fcc Cu, (001) surface, thickness t = 8.9 Å; WC; theoretical band gap 0.00 eV; vs measured: bulk Cu (Fm-3m): band gap 0 eV (a metal, no gap)
Ta2WSi6 (C222), (001) surface, 19.6 Å film; AM05; theoretical band gap 0.00 eV
tetragonal lead tin oxide (PbSnO$_2$) (#99), 2D sheet, 2-layer; rev-vdW-DF2; theoretical band gap 1.09 eV
monoclinic Mn$_2$IrPt intermetallic (#12), (001) surface, thickness t = 4.3 Å; r2SCAN (remark: not the ground state); theoretical band gap 0.00 eV
zinc selenide (ZnSe), (10-10)-oriented film, about 10 Å thick, with oxygen in place of the outermost selenium; PBE0@PBE; theoretical band gap 2.64 eV
tetragonal Sn$_2$SiGe$_5$ (#111); PBE; theoretical band gap 0.00 eV
indium phosphide (InP), (110)-oriented film, slab thickness of about 8 Å; HSE03; theoretical band gap 1.80 eV
orthorhombic hafnium tin oxide (HfSnO$_4$) (#65); r2SCAN; theoretical band gap 3.05 eV
monoclinic magnesium zinc oxide (Mg$_4$ZnO$_5$) (#12), (110) surface, thickness t = 8.5 Å; PBE; theoretical band gap 1.61 eV
monoclinic SnGeSi$_2$O$_8$ (#5); r2SCAN; theoretical band gap 4.15 eV
trigonal gallium aluminum nitride (GaAlN$_2$) (#156); r2SCAN+D3(BJ); theoretical band gap 3.46 eV
orthorhombic tridymite (SiO$_2$) (#20), (110) surface, thickness t = 13.2 Å; HSE06@PBE; theoretical band gap 3.48 eV; vs measured: bulk SiO2 (α-quartz, P3121): band gap 8.9 eV
monoclinic Ga$_4$Te$_2$SeS (#8), 2D sheet, 2-layer; PBE+D3(BJ); theoretical band gap 1.13 eV
monoclinic Hf$_4$Se$_3$S$_5$ (#8), 2D sheet, 2-layer; HSE06@PBE; theoretical band gap 1.49 eV
rhombohedral yttrium aluminum oxide (YAl$_3$O$_6$) (#146); PBE0; theoretical band gap 7.79 eV
trigonal Cd$_2$SSe (#156); HSE06; theoretical band gap 1.79 eV
rhombohedral NaLiPNbS$_6$ (#146); LDA; theoretical band gap 0.68 eV
monoclinic HfZrSi$_2$O$_8$ (#6); PBE; theoretical band gap 4.22 eV
tetragonal Pb$_3$STe$_2$ (#139), (100) surface, thickness t = 11.1 Å; LDA (remark: doubtful: the gap is so narrow that the bands may be crossed or inverted); theoretical band gap 0.03 eV
monoclinic AuSbO$_4$ (#15); HSE06@PBE; theoretical band gap 3.43 eV
trigonal platinum telluride (PtTe$_2$) (#164), (10-10) surface, thickness t = 7.0 Å; PBE+D3(BJ)-ATM; theoretical band gap 0.00 eV; vs measured: PtTe2 (layered 1T, P-3m1): band gap 0.5 eV (monolayer, scanning tunneling spectroscopy)
monoclinic GeSi$_2$C$_2$Sn (#8), (010) surface, thickness t = 6.9 Å; optB86b-vdW; theoretical band gap 0.23 eV
InGa3P4 (Cm); PBE0@PBE; theoretical band gap 2.71 eV
orthorhombic SnGeSe$_2$ (#26), 2D sheet, 3-layer; HSE06@PBE; theoretical band gap 1.03 eV